DFT results

| Formula | Space group | Case | experimental value | Method | Remark | Result |
|---|---|---|---|---|---|---|
| NbP (niobium phosphide) | I41md | (001) plane strained biaxially by -3% | - | DFT-r2SCAN | - | total energy per atom referenced to zero strain 35.39 meV per atom; direction-averaged in-plane stress σip (positive for tension) -12.10 GPa |
| ordered In0.5Al0.5Sb | Pmn21 | (100) plane strained biaxially by +1.5% | - | DFT-PBEsol | - | longest In–X distance (X = first-shell neighbor) 2.846 Å; out-of-plane strain normal to (100) -0.985 % |
| cubic cadmium sulfide | F-43m | (111) plane strained biaxially by -0.75% | unstrained CdS (sphalerite, F-43m): band gap 2.4 eV | r²SCAN+D3(BJ)-ATM | - | calculated direct gap Eg,dir 1.592 eV |
| ordered Ta0.25Nb0.75As0.5P0.5 | Cm | -1.6% [010] uniaxial strain | - | PET-OMat-S (machine-learned potential) | without LO-TO splitting | maximum zone-center phonon frequency (no LO-TO splitting) 391 cm-1 |
| In2N7Sc5 | Immm | Immm configuration, 43% heteroatomic pairs | - | PET-MAD-S 1.6 (machine-learned potential) | - | average volume per atom 11.7 A^3/atom |
| spinel cadmium aluminate | - | +0.8% [001] uniaxial strain | - | HSE06@PBE | - | calculated direct gap Eg,dir 4.391 eV |
| AgCu2Sn | Pm | - | - | DFT (LDA) | - | ΔEf 0.03 eV per atom |
| InAlPAs | Pmm2 | - | - | HSE06@PBE | - | calculated band gap Eg 1.79 eV |
| SnO2 | C2221 | - | - | DFT (LDA) | doubtful | reciprocal of the direction-averaged inverse hole effective mass 6.359 m_e |
| ordered In0.5Al0.5P | P-4m2 | (001) plane strained biaxially by -0.8% | In0.5Al0.5P (zincblende random alloy, F-43m): smallest direct gap 2.6 eV (film, low-temperature optical absorption) | HSE06@PBE | - | calculated band gap Eg 2.23 eV |
| ordered In0.2Ga0.8N | R3m | - | - | DFT-PBEsol | - | average volume per atom 12.3 A^3/atom |
| ordered ZnTe0.25Se0.75 | R3m | - | - | MACE-MPA-0+D3(BJ) (machine-learned potential) | - | Voigt–Reuss–Hill shear modulus 22.87 GPa; isotropic Young's modulus in the Voigt–Reuss–Hill (VRH) scheme 60.72 GPa; C11 95.85 GPa; C12 42.31 GPa; C13 36.31 GPa; C33 107.5 GPa |
| ordered Cd0.875Zn0.125Se | P3m1 | +3.6% [11-20]/[0001] shear strain | - | DFT-PBEsol | - | electron effective mass 0.06 m_e |
| NbReS2Te2 | Pmn21 | - | - | r²SCAN+D3(BJ) | - | calculated density 7.445 g/cm³; average distance from each atom to its closest neighbor 2.526 Å; unit-cell parameter a 3.358 Å; b-axis length 6.064 Å; unit cell dimension c 13.11 Å; mean bond length between the Nb site and its 8 nearest neighbours 2.706 Å |
| CoGeRuSi | Pm | - | - | DFT-PBEsol | - | magnetic moment 0.13 μ_B/atom |
| ordered Al0.5Ga0.5P0.25As0.75 | Pm | - | - | GFN1-xTB (tight binding) | - | average volume per atom 22.5 A^3/atom |
| rock-salt SrS | Fm-3m | +2% uniaxial strain along [001] | - | DFT-PBEsol | doubtful | electron effective mass 0.41 m_e |
| MgZn5S6 | P3m1 | - | - | LDA (VWN) | - | calculated direct gap Eg,dir 1.868 eV |
| BiSbSeTe2 | - | free-standing 2D crystal, in-plane strain: +0.5%, biaxial | - | PET-OMat-S (machine-learned potential) | without LO-TO splitting | maximum zone-center phonon frequency (no LO-TO splitting) 172 cm-1 |
| O4SZn2 | P2/c | - | - | DFT-PBE | - | electron effective mass 0.40 m_e |
| HgNaP | P63mc | - | - | PET-MAD-S 1.6 (machine-learned potential) | - | average volume per atom 25.4 A^3/atom |
| InGa3P4 | R3m | - | - | DFT-PBE | - | calculated density 4.182 g/cm³; average distance from each atom to its closest neighbor 2.402 Å; unit-cell parameter a 3.972 Å; unit cell dimension c 39.05 Å; mean bond length between the P site and its 4 nearest neighbours 2.436 Å |
| La8Te | P-62m | +1.5% [11-20]/[1-100] shear strain | - | DFT-PBEsol | - | average DOS within approximately ±0.2 eV of the Fermi level 1.490 states/eV per atom; total energy per atom referenced to zero strain 0.306 meV per atom; tangential stress 0.190 GPa |
| TiTaSiGe | Pmmm | +1% uniaxial strain along [100] | - | DFT (LDA) | - | average DOS within approximately ±0.2 eV of the Fermi level 0.487 states/eV per atom |